First-principles data

Crystal; Symmetry; System; Theory; Remark; Result; experiment
tetragonal Sc₂CN; P4/mmm, #123; -; DFT (PBE); -; "lattice constant a 3.251 Å; lattice constant c 4.591 Å; density 3.967 g/cm³; mean distance to the nearest neighbour 2.295 Å; shortest distance between two atoms 2.295 Å"; -
rhombohedral Pd₆Te₅Se; R32, #155; -; AM05; doubtful: it includes the strain energy of another functional's geometry; energy of mixing from PdSe and PdTe in the P63/mmc structure 6.691 meV/atom; -
orthorhombic FeTe₂; -; -; DFT (r2SCAN); doubtful: it includes the strain energy of another functional's geometry; formation energy -0.07 eV/atom; formation enthalpy = -17.2 kcal/mol (298 K)
Mo2Se3Te; P3m1; Cl substituting for Se (site 1 of 6), 5.56% Cl; DFT (PBE); doubtful; "net spin moment of the cell 0.243 μB; largest spin moment on one atom 0.066 μB"; -
pyrite-type PdSe₂; -; neutral Pd-site vacancy, 24-site supercell, μ_Pd at the Pd-rich limit; DFT (LDA); doubtful: it includes the strain energy of another functional's geometry; formation energy 0.88 eV; -
Rb₂S; -; thin (111)-oriented layer, ~9 Å thick; PBEsol+SOC; -; electron affinity 1.17 eV; -
(100) orthorhombic ordered Hf₀.₅Zr₀.₅O₂ surface; Cmmm, #65; t_film = 10.4 Å; MACE-MPA-0 (machine-learned potential); -; surface energy 0.96 J/m2; -
monoclinic ordered GaTe₀.₂₅Se₀.₅S₀.₂₅; P2/m, #10; 2D sheet, 2 ML; PBE+D3(BJ); -; ionization energy 5.24 eV; -
MoWS3Se; P3m1; neutral Se-on-Mo antisite (next to 6 S), 36-atom cell; r2SCAN+D3(BJ); -; "mean outward shift of the defect site's first shell of neighbours 0.127 Å; largest shift of a host atom 0.170 Å"; -
infinite-layer CaCuO₂; -; Ag-for-Cu substitution, 25% Ag doping; DFT (r2SCAN); -; density of states within about 0.4 eV of the Fermi level 0.168 states/eV per atom; -
monoclinic ordered Zr₀.₅Ti₀.₅SiGe; P2, #3; Hf-for-Zr substitution (next to 6 Ge and 4 Si), sublattice concentration 1/4; PW91; doubtful: it includes the strain energy of another functional's geometry; substitution energy 0.24 eV; -
(010) monoclinic ordered Sc₀.₇₅Al₀.₂₅N surface; C2/m, #12; t_film = 6.2 Å; DFT (PBEsol); -; surface energy 2.66 J/m2; -
monoclinic Mg₂Cd₂Zn₂SO₅; Cm, #8; -; DFT (PBE); -; "density 4.728 g/cm³; mean distance to the nearest neighbour 2.061 Å; lattice constant a 18.42 Å; lattice constant b 3.490 Å; lattice constant c 5.642 Å; β of the conventional cell 90.04 °"; -
LiNbO₃; -; thin (101̄1)-oriented layer, ~9 Å thick, outermost O replaced by S; DFT (PBE); -; "mean distance to the nearest neighbour 1.951 Å; height between the outermost atoms 9.242 Å; distance from a replaced site to the nearest atom of the rest of the film 2.223 Å"; -
monoclinic Al₃InBP₅; Cm, #8; -; HSE06@PBE; -; calculated band gap 1.62 eV; -
(111) antifluorite Li₂Se surface; Fm3̄m, #225; t_film = 17.2 Å; DFT (PBEsol); -; surface energy 0.33 J/m2; -
(0001) hexagonal Ti₃S₄ surface; P6₃/m, #176; t_film = 6.7 Å; DFT (PBE); -; work function 4.50 eV; -
(110) tetragonal SnPb₂S₃ surface; I4/mmm, #139; t_film = 8.9 Å; HSE06@PBE; -; ionization energy 4.53 eV; -
hexagonal MoSSe; P6̄m2, #187; Cl-for-S substitution, sublattice concentration 1/8; PBE+D3(BJ); -; "lattice constant a 3.219 Å; lattice constant c 12.39 Å; mean distance from the doped site to its 3 nearest neighbours 2.528 Å; change in volume per atom 0.631 %"; -
rhombohedral ScInO₃; R32, #155; neutral In-site vacancy, vs. pure elements, 40 atoms/cell; DFT (LDA); doubtful: it includes the strain energy of another functional's geometry; formation energy 8.68 eV; -
cubic NbO; Pm3̄m, #221; -; DFT (LDA); -; density of states within about 0.4 eV of the Fermi level 0.421 states/eV per atom; -
(112̄0) trigonal Sn₃SeTe₂ surface; P3̄m1, #164; t_film = 8.7 Å; DFT (PBEsol); -; electron affinity 4.05 eV; -
(112̄0) trigonal ZnSiN₂ surface; P3m1, #156; t_film = 9.1 Å; HSE06@PBE; -; ionization energy 6.14 eV; -
hexagonal MgCo₆Si₂Ge₄; P6̄m2, #187; -; DFT (LDA); doubtful: it includes the strain energy of another functional's geometry; formation energy -0.30 eV/atom; -
WSTe; R3m; sheet, 2 layers; hybrid DFT (HSE06); -; calculated smallest direct gap 1.018 eV; -
1T-HfSe₂; -; -; LDA+SOC; doubtful: the gap is so narrow that the bands may be crossed or inverted; calculated smallest direct gap 1.010 eV; smallest direct gap = 2.02 eV (1T, reflectivity)
rammelsbergite (NiAs2); Pnnm; (010) surface, 11.5 Å film; DFT (r2SCAN); doubtful: it includes the strain energy of another functional's geometry; surface energy 1.08 J/m2; -
orthorhombic Ru; Cmcm, #63; -; DFT (PBE); -; "lattice constant a 2.720 Å; lattice constant b 4.713 Å; lattice constant c 4.293 Å; density 12.20 g/cm³; mean distance to the nearest neighbour 2.658 Å; mean distance from Ru to its 12 nearest neighbours 2.690 Å"; Ru (P63/mmc): density = 12.2 g/cm³ (at STP)
(100) orthorhombic ordered GaP₀.₄As₀.₆ surface; Imm2, #44; t_film = 3.9 Å; DFT (r2SCAN); -; "mean distance to the nearest neighbour 2.326 Å; distance between the film's outermost nuclei 2.739 Å; shortest distance between two atoms 2.281 Å"; -
PdNiSi2; Pmm2; -; DFT (PBEsol); -; formation energy -0.53 eV/atom; -
orthorhombic Ti₂NbN₃; Immm, #71; -; DFT (PBE); -; "lattice constant a 3.041 Å; lattice constant b 4.311 Å; lattice constant c 9.161 Å; density 6.378 g/cm³; mean distance to the nearest neighbour 2.128 Å; shortest distance between two atoms 2.117 Å"; -
(112̄0) rhombohedral Al₅N₂P₂As surface; R3m, #160; t_film = 5.4 Å; DFT (PBEsol); -; "mean distance to the nearest neighbour 2.104 Å; distance between the film's outermost nuclei 4.693 Å; shortest distance between two atoms 1.817 Å"; -